Computed values

With DFT-PBE, we obtain for rock-salt KCl (P = 3 GPa) a theoretical energy gap of 5.53 eV. Experimentally, KCl (rocksalt, Fm-3m) at ambient pressure has a band gap of 8.4 eV. With DFT-PBE, we obtain for Au₇Ag [Pmmm, #47] (under uniaxial strain of +1.5% in the [001] direction, other dimensions fixed) a theoretical energy gap of 0.00 eV. With DFT-HSE06, we obtain for Pb₃HfTi₂O₉ [Cmmm, #65] a theoretical energy gap of 3.25 eV. Calculations on BaSrTi₂O₆ [P4/mmm, #123] (+1.6% uniaxial deformation along [001]) with DFT-PBE yield a theoretical energy gap of 1.74 eV. In the lab, BaSrTi2O6 (alloy, Pm-3m) shows a band gap of 3.46 eV (film, optical absorption edge).